Task: estimate the DFT (PBE) result for the ordered W₀.₇₅Mo₀.₂₅ (0001) surface (#166) (5.5 Å thick film).
Answer: calculated band gap 0.00 eV

Task: estimate the DFT (PBEsol) result for the Ag₃Al (100) surface (#139) (4.0 Å thick film).
Answer: calculated band gap 0.00 eV

Q: What does hybrid DFT (HSE06) give for the (11-20) surface of hexagonal diamond Si (P63/mmc) (7.6 Å film, hydrogen-capped)?
A: The calculated band gap is 2.35 eV.
In the lab, bulk Si (4-layer polytype, P63/mmc) shows a band gap of 1.2 eV (optical transmission).

Q: What does PBEsol+D3(BJ) give for a slab cut parallel to the (110) plane of InSb (indium monoantimonide) (about 9 Å thick, with arsenic in place of the outermost antimony)?
A: The calculated band gap is 0.63 eV.

Task: estimate the HSE06@PBE result for the (110) surface of AlTaO4 (C2/m) (10.9 Å film).
Answer: calculated band gap 5.67 eV

Q: What does DFT (LDA) give for a slab cut parallel to the (0001) plane of Pb₃Sn (about 11 Å thick, with indium in place of the outermost lead)?
A: The calculated band gap is 0.00 eV.

Q: What does HSE06@PBE give for the α-quartz germanium(IV) oxide (0001) surface (#154) (7.6 Å thick film)?
A: The calculated band gap is 4.63 eV.
In experiments on bulk GeO2 (hexagonal, quartz type, P3121), the band gap is 6.6 eV.

Task: estimate the HSE06@PBE result for the thortveitite-type magnesium diarsenate (110) surface (15.5 Å thick film) (remark: doubtful: the cells may differ in a second way, such as a distortion that only some of them made, so their differences needn't come from the stated change).
Answer: calculated band gap 5.02 eV

Q: What does LAK give for ordered Ga₀.₂₅Sc₀.₂₅Al₀.₅N (#6)?
A: The calculated band gap is 3.72 eV.

Task: estimate the DFT (PBEsol) result for the MnCu (101̄0) surface (#166) (5.6 Å thick film) (remark: doubtful).
Answer: calculated band gap 0.00 eV

Q: What does HSE06@PBE give for the CaPbB₄C₄ (100) surface (#97) (5.4 Å thick film)?
A: The calculated band gap is 1.23 eV.

Q: What does HSE06@PBE give for a two-dimensional (2D) nanosheet of ordered Hf₀.₅Zr₀.₅S₂ (#11) (2-layer)?
A: The calculated band gap is 2.03 eV.

Q: What does rSCAN give for the zinc-blende Si₀.₅Ge₀.₅ (110) surface (9.8 Å thick hydrogen-passivated film)?
A: The calculated band gap is 1.31 eV.
Experiment gives Si0.5Ge0.5 (alloy, amorphous) an optical gap of 1.45 eV (film, hydrogenated a-Si,Ge:H, about 50 at.% Ge, glow discharge, Tauc plot).

Task: estimate the DFT (PBE) result for Ca₄ZnO₅ (#87).
Answer: calculated band gap 3.05 eV

Task: estimate the HSE06@PBE result for the ordered RbCl₀.₅I₀.₅ (110) surface (#123) (5.8 Å thick film).
Answer: calculated band gap 4.64 eV

Q: What does PBE+D3(BJ) give for a two-dimensional (2D) nanosheet of MoSTe (#160) (2-layer) (remark: doubtful: the gap is so narrow that the bands may be crossed or inverted)?
A: The calculated band gap is 0.07 eV.

Task: estimate the DFT (PBE) result for Hf₂Ti₂CN₃ (#166).
Answer: calculated band gap 0.00 eV

Task: estimate the DFT (PBE) result for ordered K₂Hf₀.₅Zr₀.₅F₆ (#5).
Answer: calculated band gap 6.00 eV

Q: What does DFT (r2SCAN) give for a two-dimensional (2D) nanosheet of 1T-tantalum disulphide (#164) (2-layer)?
A: The calculated band gap is 0.00 eV.

Q: What does DFT (PBE) give for the ordered K₂Se₀.₅Te₀.₅ (112̄0) surface (#166) (5.6 Å thick film)?
A: The calculated band gap is 1.84 eV.

Q: What does PBE+D3 give for the (11-20) surface of GaAlO3 (R3c) (9.9 Å film)?
A: The calculated band gap is 2.10 eV.
As measured, GaAlO3 (alloy, R-3c) has a band gap of 6.45 eV (film, XPS energy-loss onset).

Q: What does revPBE give for a two-dimensional (2D) nanosheet of Sn₃TeSe₅?
A: The calculated band gap is 0.61 eV.

Task: estimate the DFT (PBE) result for the (100) surface of CoNiSi4 (C2/m) (18.5 Å film).
Answer: calculated band gap 0.00 eV

Task: estimate the DFT (PBEsol) result for a slab cut parallel to the (110) plane of InP (indium monophosphide) (about 8 Å thick, with gallium in place of the outermost indium).
Answer: calculated band gap 0.00 eV

Task: estimate the HSE06@PBE result for the (100) surface of HfGeO₄ (hafnium germanate) (#65) (9.8 Å thick film).
Answer: calculated band gap 2.42 eV

Q: What does GLLB-SC give for the LiAgTe (110) surface (#216) (11.5 Å thick film)?
A: The calculated band gap is 2.22 eV.

Task: estimate the DFT (PBEsol) result for Mg₂Y₄GeSb₃ (#38).
Answer: calculated band gap 0.00 eV

Q: What does DFT (PBE) give for ordered Sn₀.₅Ge₀.₅Te₀.₂₅Se₀.₇₅ (#8) (remark: doubtful: the gap is so narrow that the bands may be crossed or inverted)?
A: The calculated band gap is 0.02 eV.

Q: What does DFT (PBEsol) give for the Au₂Cu₂InSn (100) surface (#107) (6.0 Å thick film)?
A: The calculated band gap is 0.00 eV.

Q: What does PBE+D3(BJ)+U give for the (10-10) surface of wurtzite ZnO (P63mc) (5.6 Å film)?
A: The calculated band gap is 1.84 eV.
In experiments on bulk ZnO (P63mc), the band gap is 3.2 eV (bulk).

Q: What does hybrid DFT (HSE06) give for Mg2Cd2CaZnO6 (Cm)?
A: The calculated band gap is 2.78 eV.

Q: What does LAK give for FeCoNi (#156)?
A: The calculated band gap is 0.00 eV.